## Sr2HfO3F2 [P4/nmm]
PBEsol results
atomic volume: 15.2 A^3/atom

## K2CrH5 [P4/mmm]
PET-OMat-S (machine-learned potential) results
remark: not the ground state
atomic volume: 16.3 A^3/atom

## Cs2K2OAt2 [I4/mmm]
r2SCAN results
atomic volume: 42.4 A^3/atom

## MgTiO3 (magnesium metatitanate) [C2/m]
PET-MAD-S 1.6 (machine-learned potential) results
atomic volume: 11.6 A^3/atom
experiment: MgTiO3 (R-3): volume = 10.25 Å³/atom (diffraction)

## MgHg4Se3Te2 [R3m]
PET-MAD-S 1.6 (machine-learned potential) results
atomic volume: 31.4 A^3/atom

## Cu2InGaS4 [I-4]
LDA results
atomic volume: 18.9 A^3/atom

## fluorite-type SrCl2 [Fm-3m]
LDA results
atomic volume: 26.4 A^3/atom
experiment: volume = 28.30 Å³/atom (diffraction)

## HfTi2S5Se [P3m1]
rVV10 results
atomic volume: 21.2 A^3/atom